First-principles data

Ca4Ir4Ga2SiGe [I4mm]
functional: hybrid DFT (HSE06)
atomic volume: 21 Å³ per atom

Nb4Mn4Ni4AlGa3 [P-43m]
functional: DFT (LDA)
atomic volume: 13 Å³ per atom

monoclinic Zn2SnSeS3 [No. 8]
functional: DFT-PBEsol
atomic volume: 22 Å³ per atom

trigonal Ba2Sr3Ta4O15 [No. 156]
functional: hybrid DFT (HSE06)
atomic volume: 14 Å³ per atom

simple cubic Po
functional: DFT (r2SCAN)
atomic volume: 37 Å³ per atom
measured: volume = 37.43 Å³/atom (283 K, diffraction)

cubic Rb2SiF6 [No. 225]
functional: DFT-PBEsol
atomic volume: 16 Å³ per atom

Nb10PtAu [P-1]
functional: r2SCAN+SOC
atomic volume: 18 Å³ per atom

monoclinic CSi7 [No. 12]
functional: DFT (r2SCAN)
atomic volume: 19 Å³ per atom

orthorhombic AgZn2AlSe4 [No. 42]
functional: PET-MAD-S 1.6 (machine-learned potential)
atomic volume: 24 Å³ per atom

triclinic SrCl4 [No. 2]
functional: DFT-PBEsol
atomic volume: 29 Å³ per atom

rocksalt InSe [No. 225]
functional: GAM
atomic volume: 29 Å³ per atom

orthorhombic ordered Al0.5In0.5N [No. 65]
functional: r2SCAN+D3(BJ)
atomic volume: 13 Å³ per atom

SrIrBN [P4/nmm]
functional: DFT-PBEsol
atomic volume: 14 Å³ per atom

orthorhombic Ba6Au3SbAs2 [No. 71]
functional: DFT (r2SCAN)
atomic volume: 33 Å³ per atom

rhombohedral Sr4RuO6 [No. 167]
functional: DFT-PBEsol
atomic volume: 14 Å³ per atom

PdSn [Pnma]
functional: DFT (r2SCAN)
atomic volume: 19 Å³ per atom
measured: volume = 18.74 Å³/atom (diffraction)

orthorhombic In2BiS [No. 70]
functional: DFT (r2SCAN)
atomic volume: 27 Å³ per atom

Pt6Cu5Al [Cmmm]
functional: DFT (r2SCAN)
atomic volume: 14 Å³ per atom

B3 BeTe
functional: SevenNet-l3i5+D3(BJ) (machine-learned potential)
atomic volume: 22 Å³ per atom

orthorhombic Y2S2Te [No. 71]
functional: PET-OMAD-S (machine-learned potential)
atomic volume: 29 Å³ per atom

trigonal NdAlGe2 [No. 164]
functional: DFT-PBEsol
atomic volume: 21 Å³ per atom

cubic TaCoCuAl [No. 216]
functional: EAM (force field)
atomic volume: 14 Å³ per atom

MgBeCdSe3 [Cc]
functional: hybrid DFT (HSE06)
atomic volume: 23 Å³ per atom

rhombohedral Ag2Cu4Al [No. 160]
functional: EAM (force field)
atomic volume: 14 Å³ per atom

monoclinic Ta3W2Mo [No. 10]
functional: MACE-MPA-0 (machine-learned potential)
atomic volume: 17 Å³ per atom

orthorhombic TiB [No. 62]
functional: DFT (r2SCAN)
atomic volume: 11 Å³ per atom
measured: volume = 10.67 Å³/atom (diffraction)

monoclinic Ag2Ga2STe3 [No. 5]
functional: OFR2
atomic volume: 27 Å³ per atom

Cu12Ga3Ge [Fmm2]
functional: PET-OMAD-S (machine-learned potential)
atomic volume: 12 Å³ per atom

cubic TiAuTl [No. 216]
functional: PET-OMat-S+D3(BJ) (machine-learned potential)
atomic volume: 21 Å³ per atom

monoclinic SnGeTe2S2 [No. 5]
functional: hybrid DFT (HSE06)
atomic volume: 33 Å³ per atom

rhombohedral PdAuIn [No. 166]
functional: SevenNet-0 (machine-learned potential)
atomic volume: 20 Å³ per atom

NaReO4 [I41/a]
functional: DFT-PBEsol
atomic volume: 14 Å³ per atom